First-principles data

low quartz (silica)
functional: PBE
volume per atom: 13.4 Å³/atom
lab value: volume 12.55 Å³/atom (diffraction)

titanium trisulfide (P21/m, No. 11)
functional: PET-MAD-S 1.6+D3(BJ) (machine-learned potential)
volume per atom: 18.4 Å³/atom
lab value: volume 18.12 Å³/atom (293 K, diffraction)